r2SCAN meta-GGA run on Ca2CdS3 (Immm) (remark: without LO-TO splitting) finished: highest zone-center phonon frequency = 423 cm-1
r2SCAN meta-GGA run on monoclinic In1 O4 Ta1 (C2/m) (remark: without LO-TO splitting) finished: highest zone-center phonon frequency = 911 cm-1; vs measured: In1 O4 Ta1 (P2/c): highest zone-centre phonon = 829 cm⁻¹ (powder, Raman scattering)